* MgZnAl4O8 (Cm): r2SCAN effective mass of electrons 0.38 m₀
* ordered Sn₀.₅Ge₀.₅AlO₃ (R3), +2.4% biaxial strain parallel to (0001), zero out-of-plane strain: PBEsol effective mass of electrons 0.71 m₀
* TaNbRu2 (P4/mmm), -2.4% biaxial strain in the (001) plane: PBE εzz (z normal to the (001) plane) 2.952 %
* ordered Bi₂S₁.₅Te₁.₅ (Immm): PBE atomic volume 30 Å³/atom
* MgZn₂O₃ (Cmc2₁), ε_biax = +2% in the (010) plane: PET-OMAD-S+D3(BJ) (machine-learned potential) atomic volume 12 Å³/atom
* ordered Mg₀.₅Zn₀.₅H₂O₂ (P2/m), ε_biax = +1.2% in the (100) plane: PBE+D3(BJ) (remark: doubtful) longest H–X distance (X = first-shell neighbor) 0.974 Å
* rutile TiO₂ (P4₂/mnm), +1% biaxial strain parallel to (001), zero out-of-plane strain: r2SCAN average nearest-neighbor distance ⟨dNN⟩ 1.953 Å, shortest bond length from O to its first coordination sphere 1.953 Å, longest O–X distance (X = first-shell neighbor) 2.005 Å
* cuprite (Cu₂O): PBEsol+D3(BJ) atomic volume 12 Å³/atom [experimental value: volume 12.96 Å³/atom (diffraction)]
* TaVS5 (I4mm): PBEsol crystallographic density Dx 3.011 g/cc, average nearest-neighbor distance ⟨dNN⟩ 2.210 Å, cell parameter a 6.248 Å, cell length c 11.08 Å, mean distance between the sulfur site and the 2 closest atoms 2.265 Å
* VHfCN (R3m): PBEsol crystallographic density Dx 10.40 g/cc, average nearest-neighbor distance ⟨dNN⟩ 2.136 Å, cell parameter a 3.076 Å, cell length c 14.93 Å, mean distance between the vanadium site and the 6 closest atoms 2.120 Å
* B82 Ni₂In: revTPSS formation enthalpy 0.0 eV/atom
* Al4AsSb3 (Cmmm): PET-OMat-S (machine-learned potential) atomic volume 21 Å³/atom
* HgPbO₃ (R32): AM05 (remark: doubtful) density of states within about 0.2 eV of the Fermi energy 0.131 states/eV per atom
* HfSiTe, two-dimensional structure: PBEsol work function Φ 4.7 eV
* ordered W₀.₅Mo₀.₅N (Pmm2): PBEsol density of states within about 0.2 eV of the Fermi energy 0.504 states/eV per atom, Fermi velocity averaged over the Fermi surface 5.660 10⁵ m/s
* ordered CuGa₀.₅Al₀.₅O₂ (P3̄m1): PBEsol effective mass of electrons 0.55 m₀